Calculated properties

- Fe₅O₆ (Cmc2₁, orthorhombic): r2SCAN+U largest local moment 3.88 μB, μ_0M_s 0.21 T, energy by which FM order is favored over the best competing order -87 meV per magnetic atom
- YPdCu₂AuPb (Cm, monoclinic): DFT (r2SCAN) D_calc 11.30 g cm⁻³, energy relative to the most stable decomposition products 84 meV atom⁻¹, cohesive energy (E_coh) 4.12 eV/atom, density of states at the Fermi level 0.072 per eV per atom
- HgPoS₂ (R-3m, rhombohedral): optB86b-vdW E_f -0.03 eV/atom
- Th₂Te₅ (Cmcm, orthorhombic): r2SCAN+D4 E_f -1.17 eV/atom
- RbV4O10F (Cmc21), temperature: 300: Boltzmann equation in PET-MAD, on a structure that the potential relaxed and DFT didn't MLIP-BTE ⟨κ_lat⟩ at 300 K 1.21 W m⁻¹ K⁻¹, lattice contribution to the thermal conductivity at 300 K, maximum over all directions (Boltzmann transport, machine-learnt potential) 1.46 W m⁻¹ K⁻¹, lowest directional lattice thermal conductivity at 300 K from the Boltzmann transport equation with a machine-learning interatomic potential 0.74 W m⁻¹ K⁻¹, max/min LTC anisotropy at 300 K (MLIP-BTE) 1.99, average isotopically pure lattice thermal conductivity at 300 K (BTE, machine-learning potential) 1.21 W m⁻¹ K⁻¹, average phonon linewidth-to-frequency ratio at 300 K from the Boltzmann transport equation with a machine-learned interatomic potential 5.80 %
- CrVO4-type indium phosphate: DFT (r2SCAN) mean atomic volume 12.2 Å³/atom [experiment: volume 11.75 Å³/atom (diffraction)]
- LiMgAs (F-43m): DFT (r2SCAN) bulk modulus B0 47 GPa
- Ba3Rh2F12 (Pn-3m): hybrid DFT (HSE06) theoretical minimum direct energy gap 4.61 eV, theoretical band gap including spin-orbit coupling 4.51 eV
- thorium monosulfide (P6₃/mmc, hexagonal): DFT (r2SCAN) D_calc 9.19 g cm⁻³, energy relative to the most stable decomposition products 166 meV atom⁻¹, cohesive energy (E_coh) 6.32 eV/atom, density of states at the Fermi level 0.74 per eV per atom [experiment: ThS (Fm-3m): density 9.5 g/cm³, cohesive energy 6.55 eV per atom (heat of atomization)]
- RbTlGa₂Te₃ (P2/m, monoclinic), (110) surface: r2SCAN+rVV10 surface formation energy 0.34 J m-2
- monoclinic dysprosium oxide: hybrid DFT (HSE06) (remark: 4f levels left out) theoretical electronic band gap 5.56 eV [experiment: Dy2O3 (Ia-3): band gap 4.9 eV (optical edge)]
- Mg2NiO3 (P-3m1): r2SCAN+U D_calc 4.65 g cm⁻³, energy relative to the most stable decomposition products 12 meV atom⁻¹
- Sc₂BeAl₃ (P6₃/mmc, hexagonal): DFT (r2SCAN) E_f -0.41 eV/atom
- magnesium silicon arsenide (P-4m2, tetragonal): DFT (r2SCAN) D_calc 3.60 g cm⁻³, cohesive energy (E_coh) 3.36 eV/atom
- BaSrMgP₂ (Cmc2₁, orthorhombic), (150) surface: r2SCAN+rVV10 surface formation energy 0.82 J m-2
- CdZnGa2 (P42/mnm): r2SCAN, for the best-conducting or the mean polarisation energy of the lowest-lying plasmon mode for the most conducting or the mean polarization 11.47 eV